First-principles data

Task: estimate the r2SCAN result for RuCoNiSi₆ in I4mm (at 1.5 GPa).
Answer: density of states N(E) averaged over approximately EF ± 0.2 eV 0.319 states/eV per atom

Q: What does PBEsol+U give for WTiO4 in I-4m2?
A: The density of states N(E) averaged over approximately EF ± 0.2 eV is 0.295 states/eV per atom.

Q: What does PBE give for TiSeTe in P6̄m2 (biaxial ε∥ = +3%, (0001) plane)?
A: The density of states N(E) averaged over approximately EF ± 0.2 eV is 0.564 states/eV per atom.

Task: estimate the PBEsol result for a 2D slab of titanium ditelluride (TiTe₂) (biaxial in-plane strain ε = +3.6%).
Answer: density of states N(E) averaged over approximately EF ± 0.2 eV 0.421 states/eV per atom

Task: estimate the PBEsol result for β-MnO2 in P42/mnm (+2% uniaxial strain along [001]).
Answer: density of states N(E) averaged over approximately EF ± 0.2 eV 0.230 states/eV per atom, highest spin magnetic moment among all atomic sites 2.462 μ_B and σ_uniaxial (tensile > 0) 7.066 GPa
As measured, unstrained MnO2 (P42/mnm) has an ordered moment of 2.34 μB (for Mn).

Q: What does rev-vdW-DF2 give for Ti3Pt in Pm-3n (+3% uniaxial strain along [111])?
A: The density of states N(E) averaged over approximately EF ± 0.2 eV is 1.223 states/eV per atom.

Q: What does PBEsol give for Si2Ni in Fm-3m?
A: The density of states N(E) averaged over approximately EF ± 0.2 eV is 0.298 states/eV per atom, the avg. Fermi velocity vF is 6.649 10⁵ m/s, the Drude plasma energy ħω_p averaged over directions is 5.553 eV and the directionally averaged resistivity–mean free path product is 12.82 10⁻¹⁶ Ω m².
As measured, it has a plasma energy of 4.6 eV (Drude fit to optical constants).

Task: estimate the rSCAN result for Si₂CGe in Pmn2₁ (shear strain of +3.6% between the [001] and [010] directions).
Answer: density of states N(E) averaged over approximately EF ± 0.2 eV 0.111 states/eV per atom

Task: estimate the revTPSS result for Pb2BiVO6 in P4/mmm (remark: not the ground state).
Answer: density of states N(E) averaged over approximately EF ± 0.2 eV 0.071 states/eV per atom, spin polarization P close to the Fermi level 30.05 % and highest spin magnetic moment among all atomic sites 0.949 μ_B

Q: What does LDA give for a sheet of HfVS4?
A: The density of states N(E) averaged over approximately EF ± 0.2 eV is 0.530 states/eV per atom, the spin polarization P close to the Fermi level is 86.10 % and the highest spin magnetic moment among all atomic sites is 0.975 μ_B.

Q: What does PBEsol give for Pt2Mo-type VNi₂ (+4.5% axial strain along [100] at fixed cross-section)?
A: The density of states N(E) averaged over approximately EF ± 0.2 eV is 0.939 states/eV per atom, the avg. Fermi velocity vF is 3.097 10⁵ m/s, the E_strained − E_unstrained is 21.31 meV atom⁻¹ and the σ_uniaxial (tensile > 0) is 12.68 GPa.

Q: What does PBE give for ZrRu3C in Pm-3m (+4.5% shear strain between [001] and [110])?
A: The density of states N(E) averaged over approximately EF ± 0.2 eV is 0.314 states/eV per atom, the E_strained − E_unstrained is 12.02 meV atom⁻¹ and the shearing stress is 6.282 GPa.